Calculated properties

r2SCAN gives Mg$_{15}$Te$_4$Se$_{11}$ (No. 4) a minimum site-exchange energy of two unlike atoms of 3.04 eV.
r2SCAN+U gives Mg$_3$CrV$_4$P$_{16}$O$_{48}$ (No. 3) a ρ of 3.02 g/cm^3.
r2SCAN predicts that Zr6CO2 (P-31m) has a formation enthalpy of -1.52 eV/atom.
r2SCAN+rVV10 predicts that a (010)-oriented surface of GaAl$_2$N$_3$ (No. 36) has an E$_{surf}$ of 2.44 J/m2.
r2SCAN, with faces that a learned potential relaxed and DFT didn't predicts that Ti$_{13}$O$_{15}$ (No. 223) has a nanoparticle formation energy ΔE$_f$ at a size of 5 nm, using slab models relaxed only with a machine-learned interatomic potential of -2.715 eV/atom.
r2SCAN+rVV10 gives Al$_7$P$_5$Se$_3$ (No. 156) a formation enthalpy of -0.78 eV/atom.
G0W0@r2SCAN gives BeSiB2N4 (Pmn21) a calculated lowest direct energy gap at the G0W0 level including spin–orbit interaction of 7.41 eV and a calculated minimum direct gap minus fundamental gap from G0W0 with spin-orbit coupling of 0.49 eV.
r2SCAN gives AlSnTaO$_6$ (No. 102) a magnetization M of 0.00 μ_B/atom.
HSE06 predicts that La$_4$Mg$_3$O$_9$ (No. 36) has a magnetization M of 0.00 μ_B/atom.
r2SCAN gives TmNb$_3$MoS$_8$ (No. 63) a shear modulus of 53 GPa and a Young's modulus of 132 GPa.
When SrO2 (I4/mmm) is measured, the volume is 13.76 Å³/atom (diffraction) and the formation enthalpy is -641.42 kJ/mol (298 K). a learned potential, on a structure that the potential relaxed and DFT didn't gives strontium dioxide (No. 205) a mean atomic volume of the structure optimised with a machine-learned potential and not with DFT of 15.76 Å^3/atom, an energy of formation ΔE$_f$ from a machine-learned interatomic potential at the geometry optimized with that potential rather than DFT of -2.107 eV/atom and a MLIP energy above competing phases (MLIP-relaxed structure, no DFT relaxation) of 108 meV/atom.
r2SCAN predicts that the (041) surface of BaPtIn2 (Cmcm) has a work function Φ of 3.11 eV.